We ran HSE06 hybrid DFT on rhombohedral Li₂Pt₃Si (R3̄m) and found that its calculated band gap is 0.00 eV.
When monoclinic Cu₂ZnIn₂S₅ (Cm) is calculated with HSE06 hybrid DFT, the calculated band gap is 1.16 eV.
We ran r2SCAN+rVV10 on AlTaO4 (C2/m) and found that its calculated band gap is 4.66 eV.
When orthorhombic Ba₂YGaTe₅ (Cmc2₁) is calculated with HSE06 hybrid DFT, the calculated band gap is 1.08 eV. Experimentally, it has a band gap of 1.08 eV (powder, diffuse reflectance).